Calculated properties

Task: estimate the HSE06 hybrid DFT result for TaRhCo4 (space group #216) (remark: doubtful; without LO-TO splitting).
Answer: highest Γ-point phonon frequency 364 cm^-1

Q: What does PET-MAD-S 1.6 (machine-learned potential) give for Mg3SnPb2As3Sb3 (space group #8) (remark: without LO-TO splitting)?
A: The highest Γ-point phonon frequency is 293 cm^-1.

Q: What does PET-OMat-S (machine-learned potential) give for VTaGe (space group I4/mmm) (remark: without LO-TO splitting)?
A: The highest Γ-point phonon frequency is 259 cm^-1.

Q: What does SevenNet-0 (machine-learned potential) give for rock-salt indium monophosphide (remark: without LO-TO splitting)?
A: The highest Γ-point phonon frequency is 98 cm^-1.
Experiment gives InP (F-43m) a highest zone-centre phonon of 304 cm⁻¹ (at room temperature, by Raman scattering, on a single crystal).

Q: What does GFN1-xTB (tight binding) give for Pt8Pb (space group #139) (remark: without LO-TO splitting)?
A: The highest Γ-point phonon frequency is 129 cm^-1.

Task: estimate the r2SCAN meta-GGA result for Zr6CuBi2 (space group P-62m) (remark: without LO-TO splitting).
Answer: highest Γ-point phonon frequency 213 cm^-1

Task: estimate the PET-OMAD-S (machine-learned potential) result for Cs2CaZn2S4 (space group #12) (remark: without LO-TO splitting).
Answer: highest Γ-point phonon frequency 319 cm^-1

Q: What does SevenNet-0 (machine-learned potential) give for PdAu3Sn6 (space group #156) (remark: without LO-TO splitting)?
A: The highest Γ-point phonon frequency is 125 cm^-1.

Q: What does rVV10 give for ordered NbSnS3.5Se0.5 (space group #156) (remark: without LO-TO splitting)?
A: The highest Γ-point phonon frequency is 355 cm^-1.

Task: estimate the MACE-MPA-0 (machine-learned potential) result for In2BP2As (space group #8) (remark: without LO-TO splitting).
Answer: highest Γ-point phonon frequency 530 cm^-1

Q: What does PET-OMat-S (machine-learned potential) give for TiCoNi2Al4 (space group #123) (remark: without LO-TO splitting)?
A: The highest Γ-point phonon frequency is 379 cm^-1.

Task: estimate the DFT (PBEsol) result for ZrSi3C4 (space group #38) (remark: without LO-TO splitting).
Answer: highest Γ-point phonon frequency 825 cm^-1

Q: What does PET-OMAD-S (machine-learned potential) give for Ca3PtPd8 (space group #166) (remark: without LO-TO splitting)?
A: The highest Γ-point phonon frequency is 272 cm^-1.

Task: estimate the SevenNet-l3i5 (machine-learned potential) result for YIrInGa4 (space group #123) (remark: without LO-TO splitting).
Answer: highest Γ-point phonon frequency 208 cm^-1

Q: What does DFT (PBEsol) give for Li2RhGa (space group #216) (biaxial ε_∥ = -2.4%, (001) plane) (remark: without LO-TO splitting)?
A: The highest Γ-point phonon frequency is 452 cm^-1.

Task: estimate the MACE-MPA-0 (machine-learned potential) result for Cr2TaZrC4 (space group P2/m) (remark: not the ground state; without LO-TO splitting).
Answer: highest Γ-point phonon frequency 646 cm^-1

Q: What does PET-OMat-S (machine-learned potential) give for WCu6Ti5 (space group #65) (remark: without LO-TO splitting)?
A: The highest Γ-point phonon frequency is 299 cm^-1.

Q: What does PET-OMat-S (machine-learned potential) give for Y2VCo2 (space group Immm) (remark: without LO-TO splitting)?
A: The highest Γ-point phonon frequency is 228 cm^-1.

Task: estimate the r2SCAN meta-GGA result for ZrTi2Nb6 (space group #12) (remark: without LO-TO splitting).
Answer: highest Γ-point phonon frequency 204 cm^-1

Q: What does PET-OMat-S (machine-learned potential) give for Ag4SnTe4 (space group #121) (remark: without LO-TO splitting)?
A: The highest Γ-point phonon frequency is 137 cm^-1.

Task: estimate the MACE-MPA-0 (machine-learned potential) result for Cd2SnPbP3As (space group #1) (remark: without LO-TO splitting).
Answer: highest Γ-point phonon frequency 296 cm^-1

Task: estimate the PET-OMat-S (machine-learned potential) result for Ca3HgO (space group Pm-3m) (remark: without LO-TO splitting).
Answer: highest Γ-point phonon frequency 269 cm^-1

Q: What does SevenNet-l3i5 (machine-learned potential) give for Y3Pt2AuIn3 (space group P-62m) (remark: without LO-TO splitting)?
A: The highest Γ-point phonon frequency is 159 cm^-1.

Task: estimate the SevenNet-0 (machine-learned potential) result for BaLaFeNbO6 (space group Cm) (remark: without LO-TO splitting).
Answer: highest Γ-point phonon frequency 713 cm^-1

Task: estimate the DFT-LDA result for SnTiCl6 (space group #225) (remark: without LO-TO splitting).
Answer: highest Γ-point phonon frequency 354 cm^-1

Task: estimate the DFT (PBEsol) result for rock-salt rubidium fluoride (uniaxial ε_[110] = +2%, ε_⊥ = 0) (remark: without LO-TO splitting).
Answer: highest Γ-point phonon frequency 148 cm^-1
Measurements on unstrained RbF (Fm-3m) find a highest zone-centre phonon of 156 cm⁻¹ (far-infrared reflection).

Task: estimate the SevenNet-l3i5 (machine-learned potential) result for Ti4NbMoNi2 (space group #123) (remark: without LO-TO splitting).
Answer: highest Γ-point phonon frequency 220 cm^-1

Q: What does MACE-MPA-0+D3(BJ) (machine-learned potential) give for BaPbHgO2Cl2 (space group #8) (remark: without LO-TO splitting)?
A: The highest Γ-point phonon frequency is 548 cm^-1.

Task: estimate the PET-OMat-S (machine-learned potential) result for BaCeGe2 (space group Cmcm) (remark: without LO-TO splitting).
Answer: highest Γ-point phonon frequency 181 cm^-1

Task: estimate the SevenNet-0+D3(BJ) (machine-learned potential) result for ordered HfSn0.5Si0.5O4 (space group #44) (remark: without LO-TO splitting).
Answer: highest Γ-point phonon frequency 826 cm^-1

Task: estimate the MACE-MPA-0 (machine-learned potential) result for ZrV3O6 (space group #148) (remark: without LO-TO splitting).
Answer: highest Γ-point phonon frequency 647 cm^-1

Q: What does PET-MAD-S 1.6 (machine-learned potential) give for Sr2Cu3GaSn4 (space group #115) (remark: without LO-TO splitting)?
A: The highest Γ-point phonon frequency is 204 cm^-1.